Task: estimate the rSCAN result for trigonal Al$_{2}$PSb [#156].
Answer: calculated lowest direct bandgap 0.652 eV

Q: What does DFT-PBEsol give for tetragonal BInN$_{2}$ [#115] (biaxially strained by -1% in the (110) plane)?
A: The lattice constant a is 2.917 Å, the cell length c is 4.598 Å, the D$_{calc}$ is 6.523 g cm⁻³, the average nearest-neighbor distance ⟨d$_{NN}$⟩ is 1.769 Å, the shortest In–X distance (X in the first shell) is 2.098 Å and the first-shell In bond distance (max.) is 2.098 Å.

Q: What does PET-OMAD-S (machine-learned potential) give for otavite (CdCO3) [R-3c]?
A: The Tr(κ$_{L}$)/3 at 300 K is 3.945 W m⁻¹ K⁻¹, the 300 K lattice thermal conductivity (LTC) transverse to the c axis is 3.962 W m⁻¹ K⁻¹, the lattice contribution to the c-axis thermal conductivity at 300 K is 3.912 W m⁻¹ K⁻¹ and the average lattice thermal conductivity of the isotopically pure crystal at 300 K is 3.988 W m⁻¹ K⁻¹.

Task: estimate the HSE06@PBE result for LiBeSb [P4/nmm].
Answer: calculated bandgap energy 1.1 eV

Q: What does DFT-PBE give for rock-salt NZr (biaxially strained by -3% in the (001) plane)?
A: The calculated bandgap energy is 0.0 eV.
When unstrained NZr (Fm-3m) is measured, the band gap is 0 eV (a metal, no gap).

Q: What does DFT-PBEsol give for ZrPtGe [F-43m] (+1% biaxial strain in the (111) plane)?
A: The isotropic aggregate V$_{P}$ is 4.797 km s⁻¹, the S-wave velocity of the polycrystalline material is 2.488 km s⁻¹ and the elastic Debye temperature θ$_{D}$ is 308.5 K.

Task: estimate the DFT-r2SCAN result for rhombohedral B$_{2}$Mo (biaxially strained by +1.5% in the (0001) plane).
Answer: density of states within about 0.2 eV of the Fermi energy 0.297 states/eV per atom, Drude ħω_p (rms average over x, y and z) 6.115 eV, ω$_{p}$ (basal plane) 5.454 eV, bare c-axis plasma frequency ω$_{p}$,c 7.258 eV, ρ × λ (directional average) 9.258 10⁻¹⁶ Ω m² and ab-plane ρ × λ 10.86 10⁻¹⁶ Ω m²

Task: estimate the DFT-PBEsol result for VNbN2 [P-6m2].
Answer: density of states within about 0.2 eV of the Fermi energy 0.307 states/eV per atom, Fermi velocity averaged over the Fermi surface 3.266 10⁵ m/s, Drude ħω_p (rms average over x, y and z) 3.159 eV, ω$_{p}$ (basal plane) 3.038 eV, bare c-axis plasma frequency ω$_{p}$,c 3.388 eV and ρ × λ (directional average) 18.23 10⁻¹⁶ Ω m²